First-principles data

* Sb4STe5 (No. 12), atomically thin sheet, 2 layers: HSE06+D3 ionization energy 4.97 eV
* Sc2ZnAl (No. 123): DFT-r2SCAN formation energy -0.47 eV per atom
* MoVC2 (10-10) (No. 164), 12.4 Å film: PET-OMat-S (machine-learned potential) surface energy 2.00 J/m²
* Co3In2O8 (No. 12), neutral In-site vacancy, 26-atom cell, from the pure elements: r2SCAN+rVV10 (remark: doubtful: it includes the strain energy of another functional's geometry) formation energy 6.31 eV
* Ti2GaN (No. 194), Ti-site Pb, 1 in 16: DFT-HSE06 density of states within about 0.4 eV of the Fermi level 0.322 states/eV per atom
* BaY3Ru (No. 194): DFT-HSE06 density of states within about 0.4 eV of the Fermi level 0.822 states/eV per atom
* La5TlS4 (I4/m): DFT-PBEsol volume 26.3 Å³ per atom
* BiNbO4 (No. 88): HSE12 theoretical smallest direct gap 4.730 eV; vs expt.: BiNbO4 (P-1): optical gap = 3.36 eV (at an unstated temperature, by diffuse reflectance, on a polycrystal)
* NaAg2AsO4 (No. 121): DFT-PBEsol (remark: without LO-TO splitting) highest zone-center phonon 750 cm⁻¹
* InGaPSb (Pmm2), neutral Ga vacancy (next to 2 P and 2 Sb), 32-atom cell, from the pure elements: DFT-PBEsol (remark: doubtful) formation energy 2.02 eV
* Zr4NbZn3 (P4/mmm): DFT-PBEsol density of states within about 0.4 eV of the Fermi level 0.860 states/eV per atom, shear modulus (Hill average) 40.60 GPa, Young's modulus (Hill average) 109.2 GPa, elastic constant C11 148.0 GPa, elastic constant C12 114.2 GPa, elastic constant C13 98.63 GPa
* Co2ZrSi2 (No. 139), Co-site Ge, 1 in 10: DFT-r2SCAN substitution energy 2.41 eV
* In4Ga3BP8 (No. 3), neutral In-site vacancy (site 2 of 4), 32-atom cell: DFT-PBEsol (remark: doubtful) net spin moment of the cell 0.174 μB, largest spin moment on one atom 0.025 μB
* Ge3S2Se (P21/m), Te substituting for S (site 2 of 2), 1 in 8: rVV10 substitution energy 0.86 eV
* Lu3TeSe2H3 (No. 155): PBEsol+D3(BJ) formation energy -1.37 eV per atom
* IrCo (P-6m2), (11-20) surface, 4.0 Å film: r2SCAN+rVV10 (remark: doubtful: the cell isn't fully relaxed) density of states within about 0.2 eV of the Fermi level 1.031 states/eV per atom, spin polarisation near the Fermi level -22.44 %, largest spin moment on one atom 2.264 μB
* Ag2GeS2Se (110) (No. 36), 6.0 Å film: HSE12s electron affinity 3.73 eV
* Rb2SrSn2Se4 (No. 12), Se-site I (7-fold site), 1 in 12: r2SCAN+rVV10 net spin moment of the cell 1 μB, largest spin moment on one atom 0.270 μB
* Y2FeZnC (No. 123), neutral Y on the Zn site, 30-atom cell, from the pure elements: BLYP (remark: doubtful: it includes the strain energy of another functional's geometry) formation energy 2.81 eV
* CoNi2 (001) (No. 71), 14.7 Å film: DFT-PBEsol work function 4.75 eV
* rock-salt TiC (Fm-3m), Ru substituting for Ti, 1 in 16: DFT-PBEsol substitution energy 3.32 eV
* Au3Al2 (No. 166), neutral Al on the Au site (12-fold site), 35-atom cell: DFT-HSE06 density of states within about 0.4 eV of the Fermi level 0.291 states/eV per atom
* TiFe2Al5 (No. 139): MACE-MPA-0 (machine-learned potential) (remark: doubtful: it relaxed to a cell whose proportions differ from the given one's by over 8%) volume 13.9 Å³ per atom
* AuAg14Bi (No. 38), neutral Ag-site vacancy (site 3 of 7), 32-atom cell: DFT-r2SCAN mean outward shift of the defect site's first shell of neighbours -0.026 Å, largest shift of a host atom 0.167 Å